{"formula": "CaTe", "sg": "F-43m", "xc": "r2SCAN+rVV10", "static dielectric constant κ": 6.0}
{"formula": "MgCdSe2", "sg": "Pna21", "case": "temperature: 300, bands: hse06, carriers: holes, doping: 19", "xc": "phonons at Γ and the response to a field (r2SCAN+rVV10)", "total (electronic + ionic) dielectric constant passed to AMSET": 7.9, "effective PO phonon energy ħω_PO [meV]": 29}
{"formula": "trigonal CaCu2S2", "sg": "P-3m1", "xc": "r2SCAN+rVV10", "net magnetic moment μ [μB per atom]": 0.00}
{"formula": "Sc4As3S", "sg": "Cmmm", "xc": "isotropic Eliashberg theory in r2SCAN", "r2SCAN-based isotropic Migdal–Eliashberg critical temperature corrected for spin-orbit interaction where applicable [K]": 0.0}
{"formula": "Mg4Ta2O9", "sg": "P21/c", "xc": "HSE06", "heat of formation [eV per atom]": -2.86}
{"formula": "AgMgGaSe3", "sg": "I-42d", "xc": "r2SCAN+rVV10", "min ω_opt(Γ) [cm^-1]": 26, "frequency of the highest optical mode at the Γ point (LO–TO splitting included) [cm^-1]": 324}
{"formula": "monoclinic Ag2Au2In", "sg": "C2/c", "xc": "r²SCAN", "heat of formation [eV per atom]": -0.13}
{"formula": "tetragonal BaSe3", "sg": "P-421m", "xc": "HSE06", "theoretical lowest direct bandgap [eV]": 1.99, "measured": "smallest direct gap 1.7 eV (powder, optical absorption edge)"}
{"formula": "orthorhombic MgZn2O3", "sg": "Imm2", "xc": "HSE06", "theoretical lowest direct bandgap [eV]": 3.21, "measured": "MgZn2O3 (alloy, P63mc): band gap 3.99 eV (film, optical transmission)"}
{"formula": "inverse spinel NiFe2O4", "sg": "Imma", "case": "(110) slab", "xc": "r²SCAN", "specific surface energy [J m⁻²]": 1.45}
{"formula": "rhombohedral BiScO3", "sg": "R3c", "xc": "HSE06", "theoretical lowest direct bandgap [eV]": 4.49, "D_calc [g/cm³]": 7.19, "E_compound − E_competing phases [meV/atom]": 37}
{"formula": "monoclinic SbTeSe3", "sg": "P21/m", "xc": "r2SCAN+rVV10", "volume per atom [Å3/atom]": 29.8}
{"formula": "orthorhombic ScGeSe3", "sg": "Cmc21", "xc": "HSE06+D3", "net magnetic moment μ [μB per atom]": 0.00}
{"formula": "tetragonal HfVSi", "sg": "I4/mmm", "xc": "r²SCAN", "remark": "the magnetic order is undecided", "net magnetic moment μ [μB per atom]": 0.00}
{"formula": "ScVNi2Sn2", "sg": "R3m", "xc": "phonons at Γ and the response to a field (r2SCAN)", "total (electronic + ionic) dielectric constant passed to AMSET": 31.2, "effective PO phonon energy ħω_PO [meV]": 32}
{"formula": "HgRuO4", "sg": "P2/c", "case": "temperature: 300, mass of: Hg, mass: 65.4", "xc": "Boltzmann equation in r2SCAN+rVV10, with Hg's mass set to 65.4", "remark": "without scattering by electrons or spins", "r2SCAN Boltzmann-transport lattice thermal conductivity κ_lat at 300 K, averaged over x, y and z, with the mass of one element artificially changed [W/(m K)]": 4.52, "largest eigenvalue of κ_lat (r2SCAN, phonon BTE, T = 300 K, one element's mass altered) [W/(m K)]": 8.54, "κ_lat along the lowest-conductivity axis (T = 300 K, BTE, r²SCAN, mass of one atomic species changed) [W/(m K)]": 1.82, "lattice thermal conductivity anisotropy κ_max/κ_min at 300 K with one element's mass changed (BTE, r2SCAN)": 4.68, "mean phonon thermal conductivity of the isotopically pure crystal at 300 K from the Boltzmann transport equation in r2SCAN, with the mass of one element altered [W/(m K)]": 4.54, "a-axis lattice thermal conductivity κ_lat at 300 K with mass substitution on one element (r2SCAN, phonon BTE) [W/(m K)]": 3.96}
{"formula": "orthorhombic Ca2MoO4", "sg": "Pbam", "xc": "HSE06", "static dielectric constant κ": 14.7}
{"formula": "ZnInON", "sg": "Pca21", "xc": "BSE on r2SCAN", "linear dichroism in N K-edge XAS [Mb]": 0.88, "BSE depth of the lowest-energy N K-edge XAS peak below the CBM [eV]": -2.9}
{"formula": "monoclinic NaAgPdSe2", "sg": "C2/m", "xc": "r²SCAN", "heat of formation [eV per atom]": -0.58}
{"formula": "hexagonal Cu5In", "sg": "P-62m", "xc": "r²SCAN", "r2SCAN λ⟨ω²⟩ with spin-orbit correction where applied [meV²]": 59, "Allen-Dynes logarithmic average frequency ω_ln (r2SCAN, any SOC correction included) [meV]": 12.0}
{"formula": "Zn2GaO2N", "sg": "Cmc21", "xc": "an independent-particle absorption spectrum (r2SCAN, shifted to HSE06's gap)", "theoretical blueshift of the optical absorption onset from the electronic band gap [eV]": 0.05, "birefringence at 589 nm": 0.037, "real part of the complex refractive index at 589 nm": 2.14}
{"formula": "Hf2O(PO4)2", "sg": "Cmce", "xc": "HSE06", "theoretical lowest direct bandgap [eV]": 6.88}
{"formula": "AgZn2InPo4", "sg": "I-42m", "xc": "r²SCAN", "heat of formation [eV per atom]": -0.25}
{"formula": "rhombohedral Fe3Co3Si2", "sg": "R3m", "xc": "r²SCAN", "reflectance difference between polarizations at 633 nm [points]": 0, "mean interband contribution to Im ε between 800 and 2500 nm": 7.3, "volume-normalized absorption cross-section of a small spherical particle in water, averaged over λ = 700–1350 nm [μm² per μm³]": 6.9, "volume-normalized absorption cross-section of a small spherical particle in water, averaged over λ = 400–700 nm [μm² per μm³]": 12.6}